As measured, CuAlO2 (R-3m) has a highest zone-centre phonon of 767 cm⁻¹ (delafossite, powder, Raman spectroscopy). GGA-PBEsol predicts that 3R-copper aluminum dioxide (remark: without LO-TO splitting) has a highest Γ-point phonon frequency of 753 cm^-1.
GGA-PBEsol predicts that trigonal RuTi2C2N (P-3m1, trigonal) (remark: without LO-TO splitting) has a highest Γ-point phonon frequency of 637 cm^-1.
PET-OMat-S (machine-learned potential) gives trigonal CdAg2S2 (P-3m1, trigonal) (remark: without LO-TO splitting) a highest Γ-point phonon frequency of 230 cm^-1.
GGA-PBEsol predicts that trigonal BeCdZnTe3 (P3m1, trigonal) (remark: without LO-TO splitting) has a highest Γ-point phonon frequency of 464 cm^-1.
In the lab, SiC (F-43m) shows a highest zone-centre phonon of 797.5 cm⁻¹ (3C (zinc blende), 292 K, FTIR reflectance). PET-OMAD-S (machine-learned potential) predicts that 3C-carborundum (remark: without LO-TO splitting) has a highest Γ-point phonon frequency of 781 cm^-1.
MACE-MPA-0 (machine-learned potential) gives tetragonal VWGe4 (P4/mmm, tetragonal) (remark: without LO-TO splitting) a highest Γ-point phonon frequency of 228 cm^-1.
r²SCAN predicts that fcc niobium dihydride (remark: without LO-TO splitting) has a highest Γ-point phonon frequency of 1292 cm^-1.
PET-OMAD-S (machine-learned potential) gives trigonal HgZnSe2 (P3m1, trigonal) (remark: without LO-TO splitting) a highest Γ-point phonon frequency of 207 cm^-1.
GGA-PBEsol predicts that rock-salt scandium monoarsenide (Fm-3m, cubic) ((001) plane strained biaxially by +2.4%) (remark: without LO-TO splitting) has a highest Γ-point phonon frequency of 258 cm^-1.
PET-OMAD-S (machine-learned potential) gives hexagonal La2O2S (P-3m1) (remark: without LO-TO splitting) a highest Γ-point phonon frequency of 328 cm^-1.
As measured, BN (hexagonal, AA' stacking, P63/mmc) has a highest zone-centre phonon of 1366 cm⁻¹ (Raman spectroscopy). rev-vdW-DF2 gives wurtzite boron nitride (remark: without LO-TO splitting) a highest Γ-point phonon frequency of 1116 cm^-1.
Measurements on Cs2SiF6 (Fm-3m) find a highest zone-centre phonon of 723 cm⁻¹ (powder, infrared absorption in Nujol mull). GGA-PBEsol gives cubic cesium silicofluoride (Fm-3m, cubic) (remark: without LO-TO splitting) a highest Γ-point phonon frequency of 709 cm^-1.
PET-MAD-S 1.6 (machine-learned potential) predicts that hexagonal lutecium (P6_3/mmc, hexagonal) (external pressure of 2 GPa) (remark: without LO-TO splitting) has a highest Γ-point phonon frequency of 115 cm^-1.
EAM (force field) gives cubic TiWCuNi (F-43m, cubic) (remark: without LO-TO splitting) a highest Γ-point phonon frequency of 279 cm^-1.
Experimentally, ZnTe (zinc blende, F-43m) at ambient pressure has a highest zone-centre phonon of 177 cm⁻¹ (single crystal, 300 K, off-resonance Raman). GGA-PBEsol gives cubic zinc telluride (F-43m, cubic) (external pressure of 2 GPa) (remark: without LO-TO splitting) a highest Γ-point phonon frequency of 194 cm^-1.
GGA-PBEsol gives tetragonal CaNi2Si2 (I4/mmm, tetragonal) (remark: without LO-TO splitting) a highest Γ-point phonon frequency of 361 cm^-1.